First-principles data

Crystal; Symmetry; experimental value; Theory; Result
tetragonal silicon disulfide; I-42d, no. 122; volume = 21.34 Å³/atom (diffraction); r²SCANh; volume per atom 22 Å³ per atom
MnVO3; Cc, no. 9; -; r²SCAN+rVV10; net spin moment 1.2 μB/atom
barium cobalt orthosilicate; P63, no. 173; -; r²SCAN+U; volume per atom 15 Å³ per atom
magnesium metasilicate perovskite; -; -; HSE06; net spin moment 0.0 μB/atom